Simulation summary

With r2SCAN+rVV10, we obtain for EtCOOH adsorbed on bare θ-TaN(0001), ending in Ta (coverage 1.12 per nm², intact) (remark: the surface is metastable, as it has a lower form; at best metastable, as a reacted form is lower in r2SCAN+rVV10) a net Bader charge on the adsorbate of -1.20 e and a work function change on adsorption of -1.24 eV.
Calculations on gaseous InPh (name: phenylindium) with ωB97M-V//ωB97X-D3(BJ) (remark: not checked against measurements) yield an adiabatic electron affinity of 0.39 eV.
With HSE06, we obtain for the N_O defect in zircon (ZrSiO4) (charge 0, spin 1/2, about Cs symmetry, nucleus: O with 1 Si at 1.63 Å and 2 Zr at 2.13 to 2.29 Å, 2.83 Å from the atom with the most spin, mean of 2 alike) a principal ¹⁷O hyperfine value (smallest in size) of -4.00 MHz, a principal ¹⁷O hyperfine value (middle in size) of -4.13 MHz, a principal ¹⁷O hyperfine value (largest in size) of -15.3 MHz and a core-polarization part of the isotropic ¹⁷O hyperfine coupling of 2.81 MHz.
With transition-state theory on r2SCAN+rVV10, we obtain for MoO2Cl2 adsorbed on a full inhibitor layer of acetic acid (bound by AcOH + OH* → C2H3O2* + H2O; 3.4 per nm²) on amorphous WO3 with 4.1 OH per nm² (a model of tungsten's native oxide) (1.46 nm² cell) (remark: not checked against measurements; one patch of a glass that a learned potential made; with estimated vibrations) a Arrhenius activation energy of molecular desorption (400 °C) of 0.85 eV, a log10 of the prefactor of molecular desorption in s⁻¹ (400 °C) of 17.9, a log10 of the rate constant of molecular desorption in s⁻¹ (250 °C) of 9.7, a log10 of the rate constant of molecular desorption in s⁻¹ (400 °C) of 11.5 and a log10 of the rate constant of molecular desorption in s⁻¹ (550 °C) of 12.7.
With RPBE//r2SCAN+rVV10, we obtain for the reaction BH3(g) → BH2* + H* (dissociative adsorption) at the two atoms of one dimer (bare Si and bare Si) on clean Si(001)-2×1 with a single Sn atom at the nearest non-bonded equivalent surface site (2.36 nm² cell) (remark: r2SCAN+rVV10 missed its lab check on barriers) an activation barrier (from the adsorbed state) of 0.10 eV, a transition-state energy (relative to the separated reactants) of -1.51 eV and a reverse barrier of 0.04 eV.
With TASK, we obtain for a Si dangling bond back-bonded to three C atoms near the SiO2/4H-SiC(1-100) interface (0.3 Å into the 4H-SiC from interface 1) (remark: one site in one model; the same calculation in HSE06 failed its lab check) an effective correlation energy U (charge 0) of 1.55 eV.
With r2SCAN, we obtain for an O atom (bonded to 2 In, 1 Ga and 1 Zn; 2.83 Å from the defect) at an O vacancy (charge 0; the missing O was bonded to 2 In and 2 Ga; nearest metals Ga at 1.5 Å, Ga at 1.7 Å, In at 2.3 Å, In at 2.4 Å and Ga at 3.4 Å) in amorphous In-Ga-Zn oxide (In:Ga:Zn = 4:1:1) (remark: such values missed their lab check; a learned potential made the glass; the structure isn't a minimum in HSE06) a quadrupole coupling C_Q of ¹⁷O of -1.86 MHz and a field-gradient asymmetry η of 0.32.
Calculations on bis(cyclopentadienyl)cobalt adsorbed on a full inhibitor layer of acetic acid (bound by AcOH + OH* → C2H3O2* + H2O; 0.7 per nm²) on methylated amorphous SiO2 (a model of SiOCH), with 2.8 Si-CH3 and 1.4 OH per nm² (1.45 nm² cell) with optB88-vdW//r2SCAN+rVV10 (remark: not checked against measurements; one patch of a glass that a learned potential made; the slab may have a lower form) yield a molecular adsorption energy (negative if bound) of -0.75 eV.
With transition-state theory on optB88-vdW//r2SCAN+rVV10 (no better than guessing on published processes), we obtain for the initial uptake of HfCl4 with no inhibitor on Si(100)-(2×1), with one OH and one H on each dimer, and every OH on the same side of the row versus amorphous SiO2 with 4.1 OH per nm² (precursor at 10 Pa) (remark: r2SCAN+rVV10 missed its lab check on sticking probabilities; first steps on ideal surfaces, not a film's selectivity; one patch of a glass that a learned potential made; the slab has a lower form; this approach missed its lab check on selectivity) a log10 of the uptake rate on hydroxylated Si over that on SiO2 (150 °C) of 0.0, a log10 of the uptake rate on hydroxylated Si over that on SiO2 (250 °C) of -0.1 and a log10 of the uptake rate on hydroxylated Si over that on SiO2 (350 °C) of -0.4.
With HSE06-D3//r2SCAN+rVV10, we obtain for SiF4 adsorbed on a free-standing hexagonal BN monolayer (coverage 0.74 per nm², intact) (remark: not checked against measurements) an adsorption energy (negative if bound) of -0.23 eV.
With r2SCAN, we obtain for Σ3 [1-10] tilt ATGB in fcc Ir with (33-1) and (1 1 13) terminating planes a radius of the largest interstitial hole, to the nearest nucleus of 2.13 Å.
With r2SCAN, we obtain for wurtzite-type AlN with zinc substituted on 12.5% and silicon on 12.5% of the cation sites (stress-free, one quasi-random Al36Zn6Si6N48 cell) (remark: the same calculation in r2SCAN+rVV10 missed its lab check) an electromechanical coupling kt² of 4.3 %.
Calculations on the lithium–gold neutral-atom pair in isolation (lowest electronic state found, relative to the separate atoms) with scalar-relativistic LDA (remark: not checked against measurements) yield an interaction energy (0.9 Å apart) of 48.98 eV, an interaction energy (1 Å apart) of 30.30 eV, an interaction energy (1.1 Å apart) of 18.54 eV, an interaction energy (1.2 Å apart) of 11.00 eV, an interaction energy (1.3 Å apart) of 6.081 eV and an interaction energy (1.4 Å apart) of 2.804 eV.
Calculations on an In atom (neighbours O at 2.06, 2.07, 2.09, 2.21 and 2.31 Å; nearest metal Zn at 2.92 Å; 5.73 Å from the defect) at an O vacancy holding one H (charge 0; as H on metal; the missing O was bonded to 1 In, 1 Ga and 1 Zn; nearest metals Ga at 1.8 Å, Zn at 1.9 Å, In at 2.7 Å, Zn at 3.0 Å and Zn at 3.3 Å) in amorphous In-Ga-Zn oxide (In:Ga:Zn = 2:1:2) with HSE06 on r2SCAN geometries (remark: not checked against measurements; a learned potential made the glass; it may ionize in a larger cell; this method's Ga and In couplings were 30 to 70% too small in two measured radicals; the isotropic part lacks core polarization; this form is never the stable one in HSE06) yield an isotropic ¹¹⁵In hyperfine coupling of 125 MHz, a principal ¹¹⁵In hyperfine value (smallest in size) of 121 MHz, a principal ¹¹⁵In hyperfine value (middle in size) of 122 MHz and a principal ¹¹⁵In hyperfine value (largest in size) of 133 MHz.
Calculations on the fourth transition state in the aqueous cleavage of the Si-O bond of Si(OSiH3)2(OH)-OSiH3 (a cluster model of SiO2) by water (helped by F⁻) (3 further explicit waters, etchant at 1 mol/L, associative path; at this point: Si-O breaks) with B3LYP-D4/C-PCM yield a Si-O distance (bond to the leaving group) of 2.210 Å and a magnitude of the imaginary frequency of 90 cm-1.
As measured, Cu2Bi2YO4Se2 (I4/mmm) has a = 3.865, c = 24.428 Å (diffraction). With r2SCAN, we obtain for Cu2Bi2YO4Se2 (space group I4/mmm) a lattice constant a of 3.864 Å and a lattice constant c of 24.869 Å.
With transition-state theory on r2SCAN+rVV10, we obtain for the reaction BuSH → SBu* + H* (by S-H scission; BuSH = butanethiol) on bare Ru(10-10) surface (0.92 nm² cell, gas at 10 Pa) (remark: this method missed its lab check on sticking probabilities; an upper limit; no saddle was found; r2SCAN+rVV10's magnetism here may be an artefact) a log10 of the net rate per site in s⁻¹, ignoring competing reactions (150 °C) of 4.4, a log10 of the net rate per site in s⁻¹, ignoring competing reactions (250 °C) of 4.4, a log10 of the net rate per site in s⁻¹, ignoring competing reactions (350 °C) of 4.3 and a log10 of the net rate per site in s⁻¹, ignoring competing reactions (450 °C) of 4.3.
Calculations on interstitial Ni in C (space group Fd-3m) (in the lowest form on its migration path) with PBEsol (remark: the same calculation in r2SCAN missed its lab check) yield a lowest principal value of the elastic dipole (positive if it expands the crystal) (charge 0) of 26.0 eV, a middle principal value of the elastic dipole (positive if it expands the crystal) (charge 0) of 51.5 eV and a highest principal value of the elastic dipole (positive if it expands the crystal) (charge 0) of 51.5 eV.
Calculations on TaCl5 adsorbed on fluorinated monoclinic HfO2(001) with 7.6 bridging F per nm² (coverage 0.95 per nm², intact) with r2SCAN+rVV10 (remark: one of several forms of this termination; the surface is metastable, as it has a lower form) yield a deformation energy of the surface of 1.57 eV, a deformation energy of the adsorbate of 2.67 eV, an interaction energy of the deformed adsorbate and surface of -6.10 eV, a nonlocal dispersion term of the adsorption energy of -0.66 eV, a zero-point energy change on adsorption of 0.03 eV and a highest harmonic wavenumber of the adsorbate of 402 cm-1.
With ωB97X-D3(BJ), we obtain for gaseous HfCp2(OH)⁻ (singlet, anion of: bis(cyclopentadienyl)(hydroxo)hafnium) (remark: more diffuse functions might bind the anion more; the ion is at best metastable) a zero-point energy of 4.853 eV.
With RPBE, we obtain for α-ThSi2-type lanthanum disilicide (remark: not checked against measurements) a product ρλ of resistivity and mean free path (constant mean free path, along a) of 13.5 ×10⁻¹⁶ Ω m², a product ρλ of resistivity and mean free path (constant mean free path, along c) of 13.5 ×10⁻¹⁶ Ω m² and a product ρλ of resistivity and mean free path (constant mean free path, averaged over directions) of 13.5 ×10⁻¹⁶ Ω m².
Calculations on the Cu_Zr defect in baddeleyite (zirconium oxide) (charge -2, spin 1/2, about C1 symmetry, nucleus: Zr with 7 O at 2.01 to 2.31 Å, 3.6 Å from the atom with the most spin) with HSE06 (remark: hardly checked against measurements for such a metal; the isotropic part lacks core polarization) yield an axial ⁹¹Zr hyperfine coupling b (A∥ = a + 2b) of -0.66 MHz.
Calculations on the H_i-Mg_Si associate in beta-trisilicon tetranitride (space group P63/m) (charge -1, atom: N with 2 Si at 1.65 Å and 1 Mg at 1.91 Å, 1.9 Å from the defect) with r2SCAN ΔSCF (remark: such values missed their lab check) yield a core-level N 1s binding-energy shift (relative to the same site in the perfect crystal) of -2.17 eV, a core-level N 1s binding-energy shift (relative to the mean over N's sites in the perfect crystal) of -2.07 eV, an initial-state part of the N 1s shift (relative to the same site in the perfect crystal) of -2.22 eV and a final-state (screening) part of the N 1s shift (relative to the same site in the perfect crystal) of 0.05 eV.
With rev-vdW-DF2//r2SCAN+rVV10, we obtain for a neutral As atom on Si's site in clean Si(001)-2×1 (2.36 nm² cell) (remark: r2SCAN+rVV10 missed its lab check) a segregation energy from the ninth atomic layer to the top atomic layer (negative if favourable) of -1.17 eV, a segregation energy from the ninth atomic layer to the second atomic layer (negative if favourable) of -0.33 eV, a segregation energy from the ninth atomic layer to the third atomic layer (between the dimer rows) (negative if favourable) of -0.10 eV, a segregation energy from the ninth atomic layer to the third atomic layer (under a dimer row) (negative if favourable) of -0.29 eV, a segregation energy from the ninth atomic layer to the fourth atomic layer (between the dimer rows) (negative if favourable) of -0.13 eV and a segregation energy from the ninth atomic layer to the fourth atomic layer (under a dimer row) (negative if favourable) of -0.37 eV.